Formula & Symmetry & Case & experiment & Theory & Remark & Result \\
\hline
AgScSe2 & P-3m1 & +1.5% (0001) biaxial strain, out-of-plane dimension fixed & - & AM05 & - & electron effective mass 0.52 m0 \\
δ-lithium aluminate & - & - & LiAlO2 (γ, P41212): formation enthalpy = -1188.7 kJ/mol (298.15 K, solution calorimetry) & MACE-MPA-0 (machine-learned potential) & - & E_form -2.81 eV per atom \\
GeSi3 & P3m1 & - & Si0.75Ge0.25 (alloy, amorphous): thermal conductivity = 0.76 W/(m K) (film, differential 3-omega) & GGA-PBEsol & doubtful & κ_L,c(300 K) 40.60 W m-1 K-1 \\
cubic zinc sulfide & - & +0.5% axial strain in the [111] direction & unstrained ZnS (F-43m): thermal conductivity = 27 W/(m K) (m-ZnS grade); unstrained ZnS (zincblende, F-43m): thermal conductivity = 26.5 W/(m K) (273 K), thermal conductivity = 0.26 W/(cm K) (300 K) & GGA-PBEsol & - & frequency of the lowest Γ-point optical mode (negative values denote imaginary frequencies) 278.4 cm^-1; direction-averaged lattice contribution to the thermal conductivity at room temperature 40.49 W m-1 K-1; basal-plane (⊥ c) lattice thermal conductivity at room temperature 40.56 W m-1 K-1; κ_L,c(300 K) 40.34 W m-1 K-1; directionally averaged lattice thermal conductivity at room temperature without isotope scattering 46.53 W m-1 K-1 \\
Zn2CdS2Se & I-4m2 & - & - & GGA-PBEsol & - & E_form -0.69 eV per atom \\
SnAuAg & I4/mmm & - & - & GGA-PBEsol & - & B_0 100 GPa \\
AlInP2 & P-4m2 & +1.6% (100) biaxial strain & In0.5Al0.5P (zincblende random alloy, F-43m): smallest direct gap = 2.6 eV (film, low-temperature optical absorption) & GGA-PBE & - & theoretical E_g 1.49 eV \\
zinc-blende CdS & F-43m & - & volume = 24.81 Å³/atom (diffraction) & GGA-PBEsol & - & volume 24.8 A^3/atom \\
RbO3Br & R3m & +0.5% (0001) biaxial strain & - & r²SCAN & - & volume 18.0 A^3/atom \\
fluorite-type Sn2Pt & - & +1.5% axial strain in the [111] direction & unstrained Sn2Pt (Fm-3m): volume = 22.25 Å³/atom (diffraction) & GGA-PBEsol & - & volume 22.5 A^3/atom \\
cubic cadmium selenide & F-43m & - & band gap = 1.7 eV (sphalerite, 300 K, direct) & PBE+D3 & - & theoretical E_g 0.59 eV \\
cubic perovskite HgCsF3 & - & - & - & GW (G0W0 from PBE) & - & theoretical E_g 2.53 eV \\